Simulation summary

Crystal  Space group  System  Theory  Remark  Result  experiment
Ge3Sb2Se3Te3  C2/m  +1.6% biaxial strain in the (001) plane  MACE-MPA-0 (machine-learned potential)  -  volume 28 Å³/atom  -
InGa3As4  Cm  -  DFT-PBEsol  -  volume 24 Å³/atom  -
W3TiS4Se4  P-6m2  -  GFN1-xTB (tight binding)  doubtful: so small a gap may close between the k-points  calculated band gap 0.1 eV  -
MnPtO₃  #161  -  DFT-r2SCAN  doubtful: it includes the strain energy of another functional's geometry  formation energy -1.2 eV/atom  -
orthorhombic Ti₃Sn  -  -  DFT-PBEsol  -  volume 17 Å³/atom  -
In₂CrO₆  #162  -3% strain applied along the [0001] axis  DFT-PBEsol  -  volume 11 Å³/atom  -
zinc-blende InP  F-43m  +1.2% shear strain between [110] and [001]  PBE+D3(BJ)  -  lowest optical phonon at the zone centre (negative if imaginary) 298.3 cm⁻¹  -
AlPN₂  -  two-dimensional crystal, in-plane strain: -0.8%, biaxial  DFT-r2SCAN  -  calculated band gap 2.2 eV  -
Hg3S2Se  R3  -  PET-MAD-S 1.6+D3(BJ) (machine-learned potential)  -  lowest optical phonon at the zone centre (negative if imaginary) 18.45 cm⁻¹  -
YInAl₂N₄  #12  -  DFT-r2SCAN  -  formation energy -1.1 eV/atom  -
2H delafossite CuGaO₂  -  under biaxial strain of -1% in the (0001) plane  WC  without LO-TO splitting  highest zone-center phonon 759 cm-1  unstrained CuGaO2 (rhombohedral delafossite, R-3m): highest zone-centre phonon = 729 cm⁻¹ (Raman spectroscopy)
Hf3Pt  P63/mmc  at 5 GPa  rSCAN  -  density of states within about 0.2 eV of the Fermi level 0.904 states/eV per atom  -
GaAlAs2  P3m1  +3.6% biaxial strain in the (0001) plane, other dimensions held  CHGNet 0.3.0 (machine-learned potential)  -  energy relative to the unstrained cell 19.36 meV/atom; mean in-plane stress, positive in tension 3.176 GPa  -
Li₃PS₂Se₂  #111  Cmm2-type order, 57% pairs of dissimilar atoms  DFT-PBE  -  hole mass (harmonic mean over directions) 1.899 m_e; shear modulus (Hill average) 12.18 GPa; Young's modulus (Hill average) 32.12 GPa; highest zone-centre vibration of the computed cell 521.7 cm⁻¹; Poisson's ratio (Hill average) 0.319; longitudinal speed of sound in a polycrystal 4.173 km/s  -
SnMoTe₄  #187  -  DFT (LDA)  -  volume 26 Å³/atom  -
Mo₂CB  #166  -  DFT-PBE  -  density of states within about 0.2 eV of the Fermi level 0.383 states/eV per atom; mean Fermi velocity 3.993 10⁵ m/s  -